With r2SCAN+rVV10, we obtain for KMn2SbSe [Cmcm] a volume of 26.4 Å³ per atom. Calculations on Lu2Ni12P7 [P-6] with r2SCAN yield a volume of 12.0 Å³ per atom. With r2SCAN+rVV10, we obtain for ScB3C3 [P6322] a density of 2.63 g/cm³, a cohesive energy of 6.92 eV/atom and a states at Fermi level of 0.085 per eV per atom. Calculations on Zr4PtCu [I422] with r2SCAN yield a volume of 19.6 Å³ per atom. With r2SCAN, we obtain for FeRh3 [Cmmm] a root-mean-square Fermi velocity of 4.39 10⁵ m/s. Calculations on beta-Be(OH)2 (gap: G0W0, wavelength: 157, thickness: 500) with G0W0 from r2SCAN yield a theoretical band gap by G0W0 to which the spectrum is moved of 9.11 eV. Calculations on Li2ThN2 [P-3m1] with HSE06 yield a formation energy of -1.11 eV per atom. Calculations on 3R-CuAlO2 with r2SCAN yield a density of 5.14 g/cm³, an energy above competing phases of -27 meV/atom and a cohesive energy of 5.58 eV/atom. When CuAlO2 (R-3m) is measured, the density is 5.104 g/cm³ (rhombohedral, X-ray). Calculations on KHTe [Amm2] with r2SCAN+rVV10 yield a magnetic moment of 0.00 μB per atom. Calculations on SrNb2O6 [C2/m] with r2SCAN yield a volume of 14.7 Å³ per atom. As measured, SrNb2O6 (P21/c) has a volume of 13.18 Å³/atom (diffraction). Calculations on NaCl-type AgI with r2SCAN yield a static dielectric constant of 18.0. Measurements on AgI (sphalerite, F-43m) find a static permittivity of 10. Calculations on Tl6TeO12 [R-3] with r2SCAN yield a volume of 13.6 Å³ per atom. As measured, it has a volume of 13.32 Å³/atom (diffraction). With PBEsol, from the optical spectrum, we obtain for ZnB2N2 [P-3m1] (wavelength: 633, thickness: 10) a plasma energy of the free electrons of 3.94 eV. With r2SCAN+rVV10, we obtain for InTeCl [Pnnm] (remark: without LO-TO splitting) a highest zone-center phonon of 314 cm⁻¹. With the Bethe-Salpeter equation (on r2SCAN's bands), we obtain for K5Br7 [C2/m] a binding energy of the lowest singlet exciton by the Bethe-Salpeter equation of 1.797 eV and a height of the lowest singlet exciton above the lowest triplet of 602.6 meV. With PBEsol, harmonic, we obtain for LiOH [I41/acd] a lowest optical phonon at Γ (negative if imaginary) by PBEsol of 138 cm⁻¹, a highest phonon at Γ without the LO shift by PBEsol of 3544 cm⁻¹, a lowest phonon among the waves that double the cell (negative if imaginary) by PBEsol of 103 cm⁻¹, a most imaginary phonon (negative, or 0 if there is none) by PBEsol of 0 cm⁻¹, a top of the phonon spectrum by PBEsol of 3544 cm⁻¹ and a mean phonon frequency by PBEsol of 787 cm⁻¹. When LiOH (P4/nmm) is measured, the highest zone-centre phonon is 3678 cm⁻¹ (powder, infrared absorption). Calculations on ThNBr [P4/nmm] with r2SCAN+D4 yield a lowest optical vibration at Γ of 76 cm⁻¹, a highest vibration at Γ, with the longitudinal shift of 631 cm⁻¹ and a least principal static permittivity of 10.77. With r2SCAN+rVV10, we obtain for LiBH4 [I-4] a formation energy of -0.35 eV per atom. In the lab, LiBH4 (orthorhombic, Pnma) shows a formation enthalpy of -191 kJ/mol, or -0.33 eV/atom. With r2SCAN+D4, we obtain for CuScCl4 [Pc] a volume of 23.2 Å³ per atom. With HSE06+D3, we obtain for 4H-CdI2 [P63mc] a theoretical least direct gap of 3.27 eV and a density of 5.93 g/cm³. Experimentally, it has a smallest direct gap of 3.8 eV (at an unstated temperature, by optical reflectivity, on a single crystal) and a density of 5.67 g/cm³. With r2SCAN, we obtain for LaNiCd2 [Cmcm] a density of 8.11 g/cm³, an energy above competing phases of -11 meV/atom, a cohesive energy of 3.04 eV/atom and a states at Fermi level of 0.47 per eV per atom. Calculations on RbCuTe [Pmma] with r2SCAN+rVV10 yield a density of 4.55 g/cm³, an energy above competing phases of 61 meV/atom and a cohesive energy of 3.12 eV/atom. With Boltzmann equation in PET-MAD, on a structure that the potential relaxed and DFT didn't, we obtain for InF3 [R-3c] (temperature: 300) a share of the lattice thermal conductivity that is tunnelling between modes at 300 K by the Boltzmann equation in a learned potential of 8 %, a share of the heat-carrying phonons' scattering that is by four-phonon collisions at 300 K by the Boltzmann equation in a learned potential of 17 % and a free path beyond which half of the heat is carried at 300 K by the Boltzmann equation in a learned potential of 13.6 nm. With HSE06, we obtain for chalcopyrite AgFeSe2 [I-42d] a theoretical band gap of 1.71 eV. When it is measured, the band gap is 0.23 eV (chalcopyrite).